Simulation summary

According to PBEsol, Hg2SSe in R3m (on the lattice of Cd2SSe) has a mean nearest-neighbour distance of 2.545 Å and a mean bond length between the Hg site and its 4 nearest neighbours of 2.575 Å.
At the GFN1-xTB (tight binding) level, 2H-Ag ((0001) plane strained biaxially by -3.6%, remaining dimensions unchanged) (remark: without LO-TO splitting) shows a highest phonon wavenumber at q = 0 (without LO–TO splitting) of 186 cm^-1.
According to PBEsol, a nanosheet of ZrSe2 (ε_xx = +2.4%, other strain components zero, x ∥ shortest lattice vector) has a mean nearest-neighbour distance of 2.672 Å, a thickness d from the bottommost to the topmost atom of 3.116 Å, a minimum distance from Zr to its nearest neighbors of 2.672 Å and a first-shell Zr bond distance (max.) of 2.689 Å.
According to GLLB-SC, rhombohedral ordered Na0.5Li0.5NbO3 in R3, #146 (-0.8% [0001] uniaxial strain) has a reciprocal of the direction-averaged inverse hole effective mass of 3.542 m_e.
At the rVV10 level, hexagonal NbWS4 in P-6m2, #187 shows a ΔH_f of -1.02 eV atom⁻¹.
At the PBEsol level, rhombohedral Sc3GaH12 in R-3m, #166 shows a c33 of 66.12 GPa, a c44 of 1.74 GPa, a Poisson's ratio from the Hill-averaged bulk and shear moduli of 0.358, an aggregate compressional wave velocity V_P of 4.982 km s⁻¹, a shear sound speed (polycrystalline) of 2.345 km s⁻¹ and a θ_D^el of 312.8 K.
At the r²SCAN level, BaMoS4 in I41/a (-2% uniaxial strain along [001]) shows a reciprocal of the direction-averaged inverse hole effective mass of 1.305 m_e, a strain energy per atom of 1.162 meV atom⁻¹ and a stress along the uniaxial loading direction (positive for tension) of -0.600 GPa.
According to PBE+D3(BJ), trigonal VSeTe in P3m1, #156 (keeping the MoSeTe lattice) has a net magnetic moment μ of 0.30 μB/atom.
At the PBEsol level, tetragonal ScYN2 in P4/mmm, #123 (keeping the ScInN2 lattice) shows a c44 of 145.1 GPa.
At the PET-OMAD-S (machine-learned potential) level, orthorhombic In2VPO8 in Amm2, #38 (under biaxial strain of +3.6% in the (001) plane) shows a strain energy per atom of 19.06 meV atom⁻¹ and an average of the two in-plane principal stresses (tension taken as positive) of 6.247 GPa.
At the PBEsol level, trigonal Sn4C3Ge in P3m1, #156 (under biaxial strain of -1.5% in the (11-20) plane) shows an electronic density of states near the Fermi level (within about 0.2 eV) of 0.220 states/eV per atom, a strain energy per atom of 3.828 meV atom⁻¹ and an average of the two in-plane principal stresses (tension taken as positive) of -2.182 GPa.
At the PBE level, RuPtInSb in Cm (-1.2% biaxial strain in the (001) plane) shows a volume of 19.4 A^3/atom.
At the SevenNet-l3i5 (machine-learned potential) level, trigonal ordered CoNiSi0.5Ge0.5 in P3m1, #156 shows a Hill-averaged shear modulus G_H of 32.70 GPa, an isotropic Young's modulus in the Voigt–Reuss–Hill (VRH) scheme of 93.33 GPa, a c11 of 320.1 GPa, a c12 of 236.3 GPa, a c13 of 125.8 GPa and a c33 of 321.2 GPa.
According to LAK, hexagonal ScTiInC in P-6m2, #187 (shear strain of +5.4% between the [0001] and [11-20] directions) has an electronic density of states near the Fermi level (within about 0.2 eV) of 0.526 states/eV per atom.
When BaTiO3 (P4mm) is measured, the band gap is 3.2 eV (tetragonal, approximate). According to GW (G0W0@PBE), tetragonal BaTiO3 has a calculated E_gap of 3.33 eV.
According to LDA, orthorhombic ordered Zr0.5Ti0.5O2 in Cmmm, #65 (under biaxial strain of +1.2% in the (001) plane) has a first-shell Ti bond distance (max.) of 1.979 Å and a relative change in the (001) interplanar spacing of -0.791 %.
In the lab, unstrained ZrCl4 (P2/c) shows a volume of 27.82 Å³/atom (diffraction). According to LDA, monoclinic ZrCl4 in P2/c, #13 (under biaxial strain of -0.75% in the (010) plane) has a volume of 24.6 A^3/atom.
At the LDA level, a sheet of ZrSn3S8 shows an electron affinity of 6.19 eV.
According to PBE, orthorhombic PdNiGe2 in Pmn21, #31 (+4.5% [001] uniaxial strain) has an electronic density of states near the Fermi level (within about 0.2 eV) of 0.309 states/eV per atom.
According to PBE, monoclinic ordered Cd2P3I0.5Cl0.5 in C2, #5 has a volume of 24.1 A^3/atom.
At the rev-vdW-DF2 level, PtPdSe2S2 in P-1 (-2% uniaxial strain along [001]) shows a first-shell S bond distance (max.) of 2.371 Å.
At the PBE level, MoCoSi in P-62m shows a ρ of 7.979 g/cm3, a mean nearest-neighbour distance of 2.379 Å, a length of lattice vector a of 6.031 Å, a c-axis lattice parameter of 3.626 Å and a mean bond length between the Si site and its 9 nearest neighbours of 2.454 Å.
According to PET-OMat-S (machine-learned potential), NiAgAl2 in R3m has a bulk modulus B of 104 GPa.
According to PBEsol, trigonal Co2NiSi6 in P-3m1, #164 (under biaxial strain of -3.6% in the (0001) plane) has a min. optical phonon freq. at Γ (imag. as negative) of 125.0 cm^-1.